Calculated properties

With HSE06, we obtain for C12H14O5S in No. 2 a calculated VBM–CBM gap of 5.99 eV.
Calculations on monoclinic cadmium metasilicate with HSE06 yield a calculated VBM–CBM gap of 4.44 eV. In the lab, it shows a band gap of 5.1 eV (powder, 10 K, synchrotron UV-VUV luminescence excitation edge).
With HSE06, we obtain for Li2ZnGeF6 in R3 a calculated VBM–CBM gap of 5.27 eV.
With HSE06, we obtain for RbBiPo2 in R-3m a calculated VBM–CBM gap of 0.88 eV.
Calculations on Cs2PdBrCl3 in Amm2 with HSE06 yield a calculated VBM–CBM gap of 3.09 eV.
Calculations on Cu3VSeS3 in No. 160 with HSE06 yield a calculated VBM–CBM gap of 1.91 eV.
Calculations on C24H16Cl4I2N4O4Ru2 in No. 2 with HSE06 yield a calculated VBM–CBM gap of 3.17 eV.
Calculations on C6H6ClNO2S in No. 9 with r2SCAN+rVV10 yield a calculated VBM–CBM gap of 4.23 eV.